Simulation summary

4H-SiC (space group P63mc), (10-10) surface, 8.0 Å film, hydrogen-capped by PBE0@PBE => ionization energy 6.0 eV
sphalerite-type cadmium telluride, (110) surface plane, 14.0 Å slab by PBE+D3 => ionization energy 5.3 eV; vs expt.: ionisation energy 5.8 eV ((110) face)
scandium indium fluoride ScInF6 (space group R-3), (10-10) surface plane, 4.9 Å slab by r2SCAN (remark: doubtful: the cells may differ in a second way, such as a distortion that only some of them made, so their differences needn't come from the stated change) => ionization energy 10.0 eV
ordered Ge0.75Si0.25 (space group P63mc), (10-10) surface plane, hydrogen-terminated film, 3.4 Å thick by PBEsol => ionization energy 4.9 eV
lanthanum gold oxide LaAuO2 (space group R-3m), (11-20) surface plane, 5.8 Å slab by PBEsol+D3 => ionization energy 3.6 eV
Sr2ZrTiO6 (space group I4/m), (100) surface, 11.2 Å film by PBEsol => ionization energy 6.2 eV
ordered Ge0.5Si0.5O2 (space group P21/c), (010) surface plane, 8.6 Å slab by HSE06@PBE => ionization energy 9.8 eV
zinc blende indium phosphide (space group F-43m), (110) surface plane, 14.5 Å slab by PBE0@PBE => ionization energy 5.9 eV; vs expt.: ionisation energy 5.69 eV (zincblende, (110) face, 300 K, photoemission)
orthorhombic magnesium silicon nitride, (010) surface plane, 9.7 Å slab by PBE => ionization energy 5.5 eV
O'3-sodium nickel oxide (space group C2/m), (100) surface plane, 7.5 Å slab by r2SCAN => ionization energy 5.8 eV
zinc telluride, (10-10)-oriented film, t ≈ 7 Å, outermost Te atoms replaced with Se by r2SCAN => ionization energy 5.9 eV
Ge2SiC3 (space group Cm), (010) surface plane, 6.4 Å slab by PBE => ionization energy 4.7 eV
LiCoF4 (space group P21/c), (010) surface, 9.6 Å film by WC (remark: not the ground state) => ionization energy 7.6 eV
chalcopyrite zinc tin phosphide (space group I-42d), (110) surface plane, 8.0 Å slab by PBE => ionization energy 5.1 eV; vs expt.: ZnSnP2 (I-42d): ionisation energy 5.2 eV
ordered Na0.5Li0.5AlSe2 (space group C2221), (010) surface plane, 9.6 Å slab by r2SCAN+rVV10 => ionization energy 4.8 eV
hexagonal cadmium selenide, (10-10) surface plane, 14.9 Å slab by PBEsol => ionization energy 5.7 eV; vs expt.: CdSe (wurtzite, P63mc): ionisation energy 6.5 eV
Hf3SeS4Te, two-dimensional crystal by LDA (remark: doubtful) => ionization energy 6.0 eV
ordered RuSbTe0.5S0.5 (space group P21), (100) surface plane, 11.9 Å slab by LAK => ionization energy 4.7 eV
tin monosulfide (space group Pnma), (010) surface plane, 8.0 Å slab by PBE => ionization energy 5.1 eV; vs expt.: SnS (Pnma): ionisation energy 4.71 eV (single crystal, 300 K, XPS)
CrGaS2Br2 (space group Pmm2), two-dimensional crystal, 2L by rev-vdW-DF2 (remark: doubtful) => ionization energy 6.0 eV
fergusonite lutetium tantalate (space group C2/c), (010) surface plane, 5.4 Å slab by PBE => ionization energy 7.1 eV
ordered In0.5Al0.5P0.5Sb0.5 (space group P3m1), (11-20) surface plane, 6.5 Å slab by HSEsol => ionization energy 5.6 eV
rhombohedral CsGeCl3 (space group R3m), (11-20) surface, 3.9 Å film by PBEsol => ionization energy 5.7 eV
ferroelectric lithium niobate, (11-20) surface plane, 5.2 Å slab by r2SCAN => ionization energy 7.1 eV